First-principles data

With DD-r2SCANH, we obtain for YAgSSe (space group Cmm2, no. 35) a calculated maximum bandgap in the neighbourhood of the Fermi energy of 1.972 eV and a calculated highest occupied to lowest unoccupied eigenvalue gap of 1.972 eV.
With DD-RSH-CAM, we obtain for CuBiHfS4 (space group Imma) a calculated maximum bandgap in the neighbourhood of the Fermi energy of 1.249 eV and a calculated highest occupied to lowest unoccupied eigenvalue gap of 1.249 eV.
Calculations on La2C2N4O (space group C2/c, no. 15) with DD-PBE0 yield a calculated maximum bandgap in the neighbourhood of the Fermi energy of 5.149 eV and a calculated highest occupied to lowest unoccupied eigenvalue gap of 5.149 eV.
Calculations on the Cd(Zn) defect (site 2 of 2) in MgZn2O3 (space group P2_1/m, no. 11) (site fraction 1/8) with r2SCAN0 yield a calculated maximum bandgap in the neighbourhood of the Fermi energy of 4.480 eV and a calculated highest occupied to lowest unoccupied eigenvalue gap of 4.480 eV. When MgZn2O3 (alloy, P63mc) is measured, the band gap is 3.99 eV (film, optical transmission).